At the DFT-HSE06 level, Sn2Sc3Rb3Se10 (space group C2/m, monoclinic) shows a computed smallest direct gap of 1.25 eV. According to DFT-r2SCAN, OsZrSi (space group P-62m, hexagonal) has a crystallographic density Dx of 10.75 g cm⁻³, a cohesive energy Ec of 7.06 eV per atom and a DOS at the Fermi level of 0.443 per eV per atom. According to r2SCAN+U, HfCoF6 (space group P312, trigonal) has a crystallographic density Dx of 5.42 g cm⁻³ and an E_hull (compound itself excluded from the hull) of 27 meV per atom. At the DFT-r2SCAN level, Fe6Zn2C (space group P4/mmm) shows a total magnetic moment per atom of 1.6 μB/atom. At the DFT-r2SCAN level, Ba2SrV2O8 (space group R3m) shows a crystallographic density Dx of 4.96 g cm⁻³, an E_hull (compound itself excluded from the hull) of 9 meV per atom and a cohesive energy Ec of 6.05 eV per atom. At the DFT-HSE06 level, TiAlCsO4 (space group F-43m, cubic) shows a volume per atom of 20 A^3/atom. According to DFT-HSE06, Cu8Na2Se5 (space group I4/mmm, tetragonal) has a computed smallest direct gap of 0.34 eV, a crystallographic density Dx of 5.98 g cm⁻³ and an E_hull (compound itself excluded from the hull) of 34 meV per atom. At the r2SCAN+U level, V2CaO4 (space group P21/c, monoclinic) shows a maximum atomic magnetic moment μ_max of 1.50 μ_B, a magnetization of 0.00 T and a FM stabilisation energy against the most favourable competing order of -23 meV per magnetic atom. As measured, it has an ordered moment of 1.06 μB (antiferromagnetic low-temperature phase, for V, neutron powder diffraction). According to DFT-r2SCAN, Nb3Si2 (space group P4/mbm, tetragonal) has a crystallographic density Dx of 7.01 g cm⁻³, an E_hull (compound itself excluded from the hull) of 16 meV per atom, a cohesive energy Ec of 6.43 eV per atom and a DOS at the Fermi level of 0.66 per eV per atom. According to r2SCAN+U, RbCoO2 (space group I-42d) has a crystallographic density Dx of 4.56 g cm⁻³ and an E_hull (compound itself excluded from the hull) of -21 meV per atom. In the lab, RbCoO2 (orthorhombic, Pbca) shows a density of 4.46 g/cm³ (powder, directly measured, not X-ray density). At the DFT-PBEsol level, Co3NaO6 (space group Cm, monoclinic) (remark: the magnetic order is undecided) shows a maximum atomic magnetic moment μ_max of 0.51 μ_B, a magnetization of 0.00 T, an unsigned degree of spin polarisation at EF of 0.0 % and a FM stabilisation energy against the most favourable competing order of 0.0 meV per magnetic atom. According to r2SCAN+D3, SbAsO3 (space group P21/c) has a volume per atom of 17 A^3/atom. Experimentally, it has a volume of 16.33 Å³/atom (diffraction). At the r2SCAN+rVV10 level, RaRb4As2 (space group Pnma, orthorhombic) shows a crystallographic density Dx of 4.16 g cm⁻³, an E_hull (compound itself excluded from the hull) of 4 meV per atom and a cohesive energy Ec of 2.21 eV per atom. At the DFT-r2SCAN level, CuFe2Ge (space group F-43m, cubic) shows a total magnetic moment per atom of 0.0 μB/atom. At the DFT-r2SCAN level, LuNi4Al (space group Cmmm) shows an elastic shear modulus of 78.3 GPa and a Young's modulus E of 202 GPa. At the r2SCAN+rVV10 level, KNb(AsO4)2 (space group Pnma) shows a volume per atom of 14 A^3/atom. At the DFT-r2SCAN level, CrMoCN (space group R3m, rhombohedral) shows an incompressibility of 303 GPa. At the PBE0 level, AlRbSiO4 (space group Pna21, orthorhombic) shows a computed band gap Eg of 6.9 eV. At the r2SCAN+rVV10 level, CrLi3I4Br2 (space group C2, monoclinic) shows a crystallographic density Dx of 4.37 g cm⁻³, an E_hull (compound itself excluded from the hull) of 62 meV per atom and a cohesive energy Ec of 2.90 eV per atom. At the r2SCAN0 level, BeNaCl3 (space group C2/m, monoclinic) shows a total magnetic moment per atom of 0.0 μB/atom. At the r2SCAN+rVV10 level, Rb4OIBr (space group I4mm, tetragonal) shows a computed smallest direct gap of 1.01 eV. According to DFT-HSE06, CaBePF (space group P4/nmm) has a computed smallest direct gap of 2.04 eV. According to DFT-r2SCAN, stannite HgCu2GeTe4 has a total magnetic moment per atom of 0.0 μB/atom. According to DFT-r2SCAN, V2Ag6O7 (space group R-3, rhombohedral) has a crystallographic density Dx of 6.18 g cm⁻³, an E_hull (compound itself excluded from the hull) of 62 meV per atom and a cohesive energy Ec of 4.33 eV per atom. According to DFT-PBE, CoNb4P (space group P4/mcc, tetragonal) has a total magnetic moment per atom of 0.0 μB/atom. According to DFT-r2SCAN, MgMnFeOsO6 (space group R3) has a maximum atomic magnetic moment μ_max of 3.93 μ_B, a magnetization of 0.33 T and a FM stabilisation energy against the most favourable competing order of -33 meV per magnetic atom. At the r2SCAN+rVV10 level, MnRb3H5 (space group I4/mcm, tetragonal) shows a crystallographic density Dx of 2.88 g cm⁻³, an E_hull (compound itself excluded from the hull) of -16 meV per atom and a cohesive energy Ec of 2.21 eV per atom. According to r2SCAN+U, MnAc2GeO6 (space group Fm-3m) has a computed band gap Eg of 2.1 eV. At the DFT-r2SCAN level, NaCr4VS8 (space group Cm) shows a computed smallest direct gap of 0.72 eV. At the DFT-HSE06 level, ThC2Cl2 (space group Pmmn) shows a computed band gap Eg of 3.3 eV. At the DFT-r2SCAN level, TaTi3P4 (space group P3m1, trigonal) shows a total magnetic moment per atom of 0.0 μB/atom. At the r2SCAN+rVV10 level, RuP4 (space group C2221) shows a volume per atom of 15 A^3/atom. As measured, RuP4 (P-1) has a volume of 15.44 Å³/atom (diffraction).